HSE06 hybrid DFT gives a (11-20) slab of GaAlNP (P3m1, trigonal) (t_film = 3.5 Å) an ionization energy of 6.20 eV.
DFT-LDA predicts that Zr3CN2 (P6322, hexagonal) (remark: doubtful: it includes the strain energy of another functional's geometry) has an energy of formation of -1.83 eV/atom.
Measurements on MoAl5 (P6322) find a volume of 15.43 Å³/atom (diffraction). EAM (force field) predicts that MoAl5 (P6322, hexagonal) has a volume of 17.0 Å³/atom.
DFT-LDA gives a (11-20) slab of nickeline (NiAs) (t_film = 5.4 Å) (remark: doubtful: it includes the strain energy of another functional's geometry) a surface energy of 1.38 J/m2.
DFT-LDA predicts that a substitutional Li impurity at the Zn site (Li(Zn)) (3-fold site) in Zn2SnGeO6 (R3, rhombohedral) (doped with 25% lithium) has a net spin moment of the cell of 0.997 μB and a largest spin moment on one atom of 0.090 μB.
DFT (PBEsol) predicts that RuNi2Si6 (P-3m1) has a volume of 13.6 Å³/atom.
LAK predicts that a substitutional In impurity at the Si site (In(Si)) (site 1 of 4) in GeSi4C4Sn (Cm, monoclinic) (on 1 of 12 sublattice sites) (remark: doubtful: it includes the strain energy of another functional's geometry) has a substitution energy of 0.84 eV.
DFT (PBE) predicts that a (1 1 0) slab of B2 LaHg (t_film = 8.3 Å) has a density of states within about 0.2 eV of the Fermi level of 1.240 states/eV per atom.
DFT (PBE) predicts that a neutral Se vacancy in a sheet of GaSe (64-atom cell) has a height between the outermost atoms of 5.082 Å, a mean outward shift of the defect site's first shell of neighbours of -0.266 Å and a largest shift of a host atom of 0.347 Å.
DFT (PBE) predicts that a sheet of WMoS4 has a calculated widest gap near the Fermi level of 1.701 eV and a calculated gap between filled and empty levels of 1.701 eV.
PBE0 gives a substitutional Cl impurity at the S site (Cl(S)) in ordered GaSe0.5S0.5 (P-6m2, hexagonal) (on 1 of 8 sublattice sites) a calculated widest gap near the Fermi level of 0.673 eV and a calculated gap between filled and empty levels of 0.000 eV.
DFT (PBE) gives the (001) surface of SrTe2 (Pa-3) (4.0 Å film) a mean distance to the nearest neighbour of 2.975 Å, a distance between the film's outermost nuclei of 1.531 Å and a shortest distance between two atoms of 2.798 Å.